DFT results

With PBE, we obtain for the europium tin nitride EuSnN2 in P3m1, no. 156 (-0.8% biaxial strain in the (0001) plane) (remark: doubtful: the average over energy may be far from the value at the Fermi level itself, and can even change the other way) a DOS near E_F (about ±0.2 eV) of 1.062 states/eV per atom.

Calculations on the bismuth telluride Bi2Te in P4/nmm, no. 129 (at 0.5 GPa) with LDA yield a calculated E_g of 0.00 eV.

With SCAN, we obtain for SrMg2P2 in P-3m1 a harmonic mean of the directional hole effective masses of 0.382 m₀.

With PBE, we obtain for HfB2 in P6/mmm (on the lattice of TiB2) a bulk modulus K of 439 GPa. As measured, HfB2 (P6/mmm) has a bulk modulus of 282 GPa (powder, radial X-ray diffraction under pressure).